{"compound": "monoclinic Cu2InScO4", "space_group": "C2/m", "system": "at the lattice parameters of Cu2InAlO4", "method": "GW (G0W0@HSE06)", "calculated minimum direct band gap [eV]": 3.522}
{"compound": "ilmenite-type zinc metasilicate", "space_group": "R-3", "experimental value": "ZnSiO3 (C2/c): volume 11.05 Å³/atom (diffraction)", "method": "HSE03", "volume per atom [Å³/atom]": 9.0}
{"compound": "Ti3WIn2", "space_group": "P4/mmm", "method": "PET-MAD-S 1.6 (machine-learned potential)", "formation enthalpy [eV atom⁻¹]": -0.17}
{"compound": "rhombohedral NbV2C2", "space_group": "R-3m", "method": "DFT-PBEsol", "density of states N(E) averaged over approximately E_F ± 0.2 eV [states/eV per atom]": 0.523, "G_VRH [GPa]": 137.5, "isotropic Young's modulus in the Voigt–Reuss–Hill (VRH) scheme [GPa]": 348.1, "single-crystal elastic constant C11 [GPa]": 483.6, "single-crystal elastic constant C12 [GPa]": 114.2, "single-crystal elastic constant C13 [GPa]": 148.7}
{"compound": "rhombohedral Mg3BeS4", "space_group": "R-3m", "method": "r2SCAN+D4", "remark": "without LO-TO splitting", "highest phonon wavenumber at q = 0 (without LO–TO splitting) [1/cm]": 472}
{"compound": "YNbO4", "space_group": "P2/c", "system": "-2.4% uniaxial strain along [100]", "experimental value": "YNbO4 (C2/c): optical gap 4.4 eV (at an unstated temperature, from Tauc plots of transmittance, on a single crystal)", "method": "HISS", "calculated electronic band gap [eV]": 5.92}
{"compound": "trigonal HfTa2W3", "space_group": "P-3m1", "system": "at the lattice parameters of TiTa2W3", "method": "SCAN+rVV10", "density of states N(E) averaged over approximately E_F ± 0.2 eV [states/eV per atom]": 0.878}
{"compound": "orthorhombic PbHg4S5", "space_group": "Imm2", "method": "DFT-PBEsol", "calculated minimum direct band gap [eV]": 0.874}
{"compound": "orthorhombic Al4NAs3", "space_group": "Amm2", "system": "+1.5% (001) biaxial strain", "method": "r2SCAN+D4", "remark": "doubtful: the average over energy may be far from the value at the Fermi level itself, and can even change the other way", "density of states N(E) averaged over approximately E_F ± 0.2 eV [states/eV per atom]": 0.079}
{"compound": "tetragonal ordered In0.25Ga0.5Al0.25P", "space_group": "P-4m2", "system": "+1% (001) biaxial strain", "method": "TM", "E_strain [meV atom⁻¹]": 2.887, "mean biaxial stress (tension positive) [GPa]": 1.354}
{"compound": "trigonal TiSi2C3", "space_group": "P3m1", "method": "evGW0@r2SCAN", "calculated minimum direct band gap [eV]": 2.001}
{"compound": "zirconium carbosulfide MAX phase", "system": "+1.5% (10-10) biaxial strain", "experimental value": "unstrained Zr2CS (211 MAX phase, hexagonal, P63/mmc): resistivity 176 μΩ cm (ceramic, 99.2% dense, 293.15 K, four-probe)", "method": "DFT-PBEsol", "room-temperature resistivity [μΩ cm]": 14.4}
{"compound": "orthorhombic Tl3FBr2", "space_group": "Immm", "method": "DFT (r2SCAN)", "lowest zone-center optical phonon frequency (negative if imaginary) [1/cm]": -108.4, "⟨ε_∞⟩": 4.670, "long-wavelength index of refraction (isotropic average)": 2.161}
{"compound": "orthorhombic CaAg3Ga2", "space_group": "Cmmm", "system": "+2% (001) biaxial strain, out-of-plane dimension fixed", "method": "MS2", "calculated electronic band gap [eV]": 0.00}
{"compound": "cubic ZrCuIn", "space_group": "F-43m", "method": "DFT (r2SCAN)", "lowest zone-center optical phonon frequency (negative if imaginary) [1/cm]": 174.6}
{"compound": "tetragonal VTaSi", "space_group": "P4/nmm", "method": "DFT-PBEsol", "remark": "doubtful: the cell is unstable against strain in DFT", "single-crystal elastic constant C11 [GPa]": 164.4, "single-crystal elastic constant C12 [GPa]": 266.9, "single-crystal elastic constant C13 [GPa]": 100.8, "single-crystal elastic constant C33 [GPa]": 392.5, "single-crystal elastic constant C44 [GPa]": 47.03}
{"compound": "cubic TiRu2", "space_group": "Fd-3m", "system": "at the lattice parameters of TiCo2", "method": "HISS+SOC", "remark": "without LO-TO splitting", "highest phonon wavenumber at q = 0 (without LO–TO splitting) [1/cm]": 518}
{"compound": "Ba3Y", "space_group": "P4/mmm", "method": "DFT-PBEsol", "remark": "doubtful", "⟨v_F⟩ [10⁵ m/s]": 2.395}
{"compound": "hexagonal MoIr", "space_group": "P-6m2", "method": "DFT (r2SCAN)", "lowest zone-center optical phonon frequency (negative if imaginary) [1/cm]": 158.9, "phonon-limited in-plane resistivity ρ_ab at room temperature [μΩ cm]": 10.48, "ρ_c (phonon-limited, 300 K) [μΩ cm]": 11.17, "electron-phonon coupling parameter": 0.524, "electronic mean free path ℓ at room temperature [nm]": 6.263}
{"compound": "rhombohedral K5CuSbAs", "space_group": "R3m", "method": "hybrid DFT (HSE06)", "remark": "without LO-TO splitting", "highest phonon wavenumber at q = 0 (without LO–TO splitting) [1/cm]": 256}
{"compound": "tetragonal magnesium oxide", "space_group": "P42/mnm", "experimental value": "MgO (Fm-3m): Poisson's ratio 0.185 (isotropic average of measured elastic constants)", "method": "DFT (r2SCAN)", "single-crystal elastic constant C33 [GPa]": 223.9, "single-crystal elastic constant C44 [GPa]": 49.19, "Poisson's ratio (Hill)": 0.346}
{"compound": "tetragonal BaPt2Zn2", "space_group": "I4/mmm", "system": "[100]–[001] shear strain: +2.25%", "method": "PET-OMAD-S (machine-learned potential)", "E_strain [meV atom⁻¹]": 1.192, "shear stress component [GPa]": 0.831}
{"compound": "wolframite-type gallium tantalate", "system": "+2.4% (001) biaxial strain", "method": "DFT-PBEsol", "remark": "without LO-TO splitting", "highest phonon wavenumber at q = 0 (without LO–TO splitting) [1/cm]": 791}
{"compound": "trigonal WZr2S3Se3", "space_group": "P3m1", "method": "LAK", "remark": "doubtful: it includes the strain energy of another functional's geometry", "formation enthalpy [eV atom⁻¹]": -1.15}
{"compound": "rhombohedral BaPdCuGa", "space_group": "R3m", "method": "r2SCAN+SOC", "volume per atom [Å³/atom]": 23.3}
{"compound": "trigonal Ta7WN8", "space_group": "P-3m1", "method": "DFT-PBEsol", "volume per atom [Å³/atom]": 10.5}
{"compound": "cubic Ni6BSn2", "space_group": "Fm-3m", "method": "hybrid DFT (HSE06)", "bulk elastic modulus [GPa]": 179}
{"compound": "tetragonal ordered Hf0.5Ti0.5GeO4", "space_group": "I-4", "method": "MACE-MPA-0 (machine-learned potential)", "ΔH_mix relative to HfGeO4 (I41/a) and TiGeO4 (I41/a) [meV atom⁻¹]": 15.93}
{"compound": "trigonal Sn2Sc2Se5", "space_group": "P-3m1", "method": "rVV10", "formation enthalpy [eV atom⁻¹]": -1.07}
{"compound": "KVBr4Cl2", "space_group": "I-4m2", "method": "DFT-PBEsol", "orientationally averaged effective hole mass (harmonic average) [m_e]": 1.704, "frequency of the highest optical mode at Γ in the computed cell [1/cm]": 366.2}
{"compound": "3R-molybdenum diselenide", "space_group": "R3m", "system": "+0.5% strain applied along the [1-100] axis", "method": "GFN1-xTB (tight binding)", "lowest zone-center optical phonon frequency (negative if imaginary) [1/cm]": 130.3}
{"compound": "cubic AgIn2AlF6", "space_group": "Fm-3m", "method": "DFT (LDA)", "calculated minimum direct band gap [eV]": 2.838}